Simulation summary

Crystal, Space group, Case, Theory, Remark, net magnetization [μ_B/atom], experimental value
TaV2MoO6, R3, at 2.5 GPa, DFT-PBEsol, doubtful: it relaxed to a cell whose proportions differ from the given one's by over 8%, 0.3, -
L21 TaCo₂Al, -, -, WC, -, 0.5, saturation moment per atom = 0.375 μB
Ag₂Fe₂SeTe₃, C2, -, HISS, not the ground state, 0.8, -
Sr2IrNiO6, Fm-3m, -, rMGGAC, -, 0.5, -
γ′-tetracobalt nitride, -, +1% strain applied along the [111] axis, WC, -, 1.2, -
barium manganese antimonide BaMnSb, P4/nmm, -, DFT-PBEsol, not the ground state, 1.3, -
Sc₂Co₂MnFeGe₄, C222, -, AM05, not the ground state; doubtful: the result may owe much to the strain of another method's geometry, 0.5, -
intermetallic MnFeCoSn, Pmmm, -, WC, -, 1.5, "MnFeCoSn (F-43m): saturation moment per atom = 1.025 μB (5 K, SQUID-VSM magnetometry)"
intermetallic CoPt₄Ni, P4/mmm, +1.5% strain applied along the [100] axis, DFT-r2SCAN, -, 0.7, -
Zr2VGa3, R-3m, -, WC, -, 0.1, -
CuAu-I-type MnPd, -, -, DFT-HSE06, not the ground state, 2.4, -
gadolinium copper oxide GdCuO₂, P6₃/mmc, -3% (0001) biaxial strain, DFT-PBEsol, -, 1.8, -
Ru3AgNi2, P3m1, -, DFT-PBEsol, -, 0.1, -
cobalt chromium tin oxide CoCr₂SnO₆, R3, -, DFT-PBEsol, -, 0.3, -
intermetallic V₂AlZn₅, C222, -, BLYP, -, 0.6, -
manganese ditelluride, P3̄m1, lattice fixed to that of VTe₂, LDA (VWN), -, 0.9, -
intermetallic Mn₄PtNi, Cmmm, -, PBEsol+SOC, "doubtful: the run may have ended in a false, metastable or unconverged electronic or spin state", 0.5, -
vanadium thallium fluoride VTl₂F₄, I4/mmm, +0.8% (001) biaxial strain, rMS-RPBEl, -, 0.4, -
intermetallic MnIr₂, Cmmm, +1.2% strain applied along the [010] axis, BEEF-vdW, -, 0.8, -
barium manganese antimonide BaMn₂Sb₂, I4/mmm, -, HSE12s, not the ground state; doubtful: it relaxed to a cell whose proportions differ from the given one's by over 8%, 2.0, -
ZrFe4Au, F-43m, "-1.5% biaxial strain in the (001) plane, other dimensions held", DFT-PBEsol, -, 1.2, -
Hf2Mn3Fe, R-3m, +2% uniaxial strain along [0001], PBEsol+SOC, -, 0.5, -
intermetallic ZrPdNiGa, F4̄3m, lattice fixed to that of ZrPdNiSn, r²SCAN+rVV10, -, 0.0, -
NiRhF6, R-3, -2.4% biaxial strain in the (0001) plane, PBEsol+SOC, -, 0.3, -